Calculated properties

## spinel silicon nitride
PET-OMat-S+D3(BJ) (machine-learned potential) results
volume per atom: 8 A^3/atom
experimental value: Si3N4 (P63/m): volume = 10.39 Å³/atom (150 K, diffraction)

## W2Mo (Fmmm, No. 69)
r²SCAN results
volume per atom: 16 A^3/atom

## VTaSe4 (Cmmm, No. 65)
GGA-PBE results
volume per atom: 23 A^3/atom

## LaYCr2O6 (R3, No. 146), pressurized to 7.5 GPa
PET-OMat-S (machine-learned potential) results
volume per atom: 11 A^3/atom

## Ti3W3Al2C4 (P3m1, No. 156)
optB86b-vdW results
volume per atom: 12 A^3/atom

## HfTaFe4 (P63mc, No. 186), -1.5% equibiaxial strain in (0001)
PET-OMat-S (machine-learned potential) results
volume per atom: 13 A^3/atom

## In4Al3P3As4 (R3m, No. 160), +0.5% equibiaxial strain in (0001)
GGA-PBE results
volume per atom: 26 A^3/atom

## 8H-SiC (P63mc), started as P63mc
non-SCC DFTB (tight binding) results
volume per atom: 11 A^3/atom
experimental value: volume = 10.34 Å³/atom (8-layer polytype, diffraction)